Simulation summary

Crystal  Space group  System  Functional  Electron affinity [eV]  measured
monoclinic HfSn₂S₆ (hafnium tin sulfide)  C2/m, #12  freestanding sheet, N = 2 layers  r2SCAN+D3(BJ)  5.56  -
orthorhombic Si₂CSn  Fmm2, #42  (100) face, film thickness 16.5 Å  vdW-DF2  4.19  -
rhombohedral zirconium(IV) selenide  R3̄m, #166  freestanding sheet, N = 2 layers  rVV10  5.34  ZrSe2 (P-3m1): electron affinity 5.02 eV ((001) face, photoemission threshold minus known band gap)
tetragonal BeCdSn₂As₄ (beryllium cadmium tin arsenide)  I4̄, #82  (100) face, film thickness 8.7 Å  r2SCAN+rVV10  4.07  -